[a learned potential, quasi-harmonic to first order, on a structure that the potential relaxed and DFT didn't] rhombohedral MgScAlO₄ (R3m): linear thermal expansion coefficient αc at 300 K calculated with a machine learning interatomic potential = 4.2 10⁻⁶/K; vs expt.: MgScAlO4 (R-3m): linear thermal expansion coefficient = 12.64 10⁻⁶/K (along c, 273 K, high-resolution XRD)
[a learned potential, quasi-harmonic to first order, on a structure that the potential relaxed and DFT didn't] orthorhombic BiScO₄ (Cmmm): linear thermal expansion coefficient αc at 300 K calculated with a machine learning interatomic potential = 6.0 10⁻⁶/K
[a learned potential, quasi-harmonic to first order, on a structure that the potential relaxed and DFT didn't] rhombohedral TlY(BO₃)₂ (R3̄): linear thermal expansion coefficient αc at 300 K calculated with a machine learning interatomic potential = 11.2 10⁻⁶/K
[a learned potential, quasi-harmonic to first order, on a structure that the potential relaxed and DFT didn't] B1 lanthanum antimonide: linear thermal expansion coefficient αc at 300 K calculated with a machine learning interatomic potential = 9.8 10⁻⁶/K